rock-salt scandium arsenide by DFT-LDA -> Poisson's ratio (Voigt–Reuss–Hill average) 0.246, polycrystalline longitudinal sound velocity 5.902 km/s, isotropic aggregate V_S 3.424 km/s, Debye characteristic temperature from elastic data 422.4 K
rock-salt rubidium fluoride by r2SCAN meta-GGA -> Poisson's ratio (Voigt–Reuss–Hill average) 0.299, polycrystalline longitudinal sound velocity 3.595 km/s, isotropic aggregate V_S 1.924 km/s, Debye characteristic temperature from elastic data 227.1 K [measured: Poisson's ratio = 0.276 (298.15 K), longitudinal speed of sound = 3.42 km/s (rock salt, polycrystal), transverse speed of sound = 1.828 km/s (rock salt, 295 K, Hill average of single-crystal constants, ultrasonic pulse), Debye temperature = 224 K (from elastic constants)]
diamond cubic Si [Fd-3m] by DFT (PBEsol) -> Poisson's ratio (Voigt–Reuss–Hill average) 0.233, empirically estimated Vickers hardness 9.197 GPa, polycrystalline longitudinal sound velocity 8.677 km/s, isotropic aggregate V_S 5.120 km/s, Debye characteristic temperature from elastic data 621.5 K [measured: Poisson's ratio = 0.28 (diamond cubic, 300 K, (100) orientation), Knoop hardness = 1100 kgf/mm² (298 K), longitudinal speed of sound = 9050 m/s (average value), transverse speed of sound = 5.35 km/s (298 K, isotropic average from elastic moduli), Debye temperature = 645 K (cubic, single crystal)]
cubic lead titanate [Pm-3m] by DFT (PBEsol) -> Poisson's ratio (Voigt–Reuss–Hill average) 0.278, polycrystalline longitudinal sound velocity 6.209 km/s, isotropic aggregate V_S 3.441 km/s, Debye characteristic temperature from elastic data 497.6 K [measured: PbTiO3 (perovskite, P4mm): Poisson's ratio = 0.2 (ceramic, approximate); PbTiO3 (P4mm): Debye temperature = 337 K (polycrystal, calorimetric, specific heat)]
Ni3Zr [Pm-3m], cell parameters taken from TiNi3 by r²SCAN+rVV10 -> Poisson's ratio (Voigt–Reuss–Hill average) 0.340, polycrystalline longitudinal sound velocity 6.832 km/s, isotropic aggregate V_S 3.366 km/s, Debye characteristic temperature from elastic data 500.8 K
cadmium selenide [Fm-3m] by DFT-LDA -> Poisson's ratio (Voigt–Reuss–Hill average) 0.314, polycrystalline longitudinal sound velocity 4.105 km/s, isotropic aggregate V_S 2.139 km/s, Debye characteristic temperature from elastic data 256.3 K [measured: CdSe (P63mc): Poisson's ratio = 0.37, longitudinal speed of sound = 3.86 km/s (300 K), transverse speed of sound = 1.622 km/s (polycrystal, 295 K, ultrasonic pulse-echo), Debye temperature = 181.7 K (at 0 K)]
Ga12Th [Fm-3m] by DFT (PBEsol) -> Poisson's ratio (Voigt–Reuss–Hill average) 0.343
HgCd3S4 [P-43m] by DFT (PBEsol) -> Poisson's ratio (Voigt–Reuss–Hill average) 0.372, polycrystalline longitudinal sound velocity 3.905 km/s, isotropic aggregate V_S 1.761 km/s, Debye characteristic temperature from elastic data 202.6 K